First-principles data

NaH3Se2O6 (space group P21/c, monoclinic) | PBE+D3 | lattice constant a 5.770 Å | lattice constant b 4.831 Å | lattice constant c 11.628 Å | cell angle β 118.36 degrees
cubic SnTe | GGA-PBE | lattice constant a 6.409 Å; vs measured: a = 6.313 Å (diffraction)